formula  symmetry  system  experimental value  theory  result
Ba2ZrSnO6  P4/mmm  +2.4% biaxial strain in the (001) plane  -  rigid-ion Morse (force field)  atomic volume 14.9 Å3/atom
Sn5SbAs6  Cm  +1% (100) biaxial strain, out-of-plane dimension fixed  -  PBE+D3(BJ)  DOS within ~0.4 eV of E_F 0.397 states/eV per atom
CuPt-ordered InGaAs2  R3m  -1.5% biaxial strain in the (0001) plane  -  GGA-PBE  softest optical mode frequency at q = 0 (negative if unstable) 47.40 cm⁻¹
stannous oxide  -  two-dimensional (2D) nanosheet  -  DFT-LDA  E_vac − E_CBM 2.81 eV
NaFe2AgF7  Imma  -  -  PBE+U  atomic volume 13.9 Å3/atom
Pt4S5Te2Se  -  sheet, on the lattice of Sn4S5Te2Se  -  HSE03  theoretical minimum direct band gap 1.469 eV
Zr3N2  R-3c  -1.5% biaxial strain in the (10-10) plane  -  r2SCAN meta-GGA  DOS within ~0.2 eV of E_F 0.384 states/eV per atom
Pt2GeSi  Pmn2_1  ε_[010] = +0.75%, uniaxial  -  GGA-PBE  DOS within ~0.2 eV of E_F 0.231 states/eV per atom
PHF2  P2_12_12_1  biaxial ε_∥ = +2%, (001) plane  -  PET-MAD-S 1.6+D3(BJ) (machine-learned potential)  energy difference ΔE with respect to the unstrained lattice 0.737 meV/atom; direction-averaged in-plane stress σ_ip (positive for tension) 0.407 GPa
Ca10As5ClBr4  R-3m  -  -  GGA-PBEsol  atomic volume 27.1 Å3/atom
La3Re2O10  C2/m  biaxial ε_∥ = -1.5%, (001) plane  unstrained La3Re2O10 (C2/m): volume 13.31 Å³/atom (diffraction)  GGA-PBE  atomic volume 13.5 Å3/atom
NaInGeF6  F-43m  -  -  GGA-PBEsol  theoretical minimum direct band gap 3.987 eV